Formula & Symmetry & System & measured & Functional & Computed Eg (direct) [eV] \\
\hline
monoclinic ZnB12O14(OH)10 & P21/c, no. 14 & r2SCAN+rVV10 optimized structure & - & G0W0 from HSE06 & 9.91 \\
P-phase NaNbO3 & Pbcm & - & smallest direct gap 4.45 eV (295 K, spectroscopic ellipsometry) & DFT (PBE) & 2.47 \\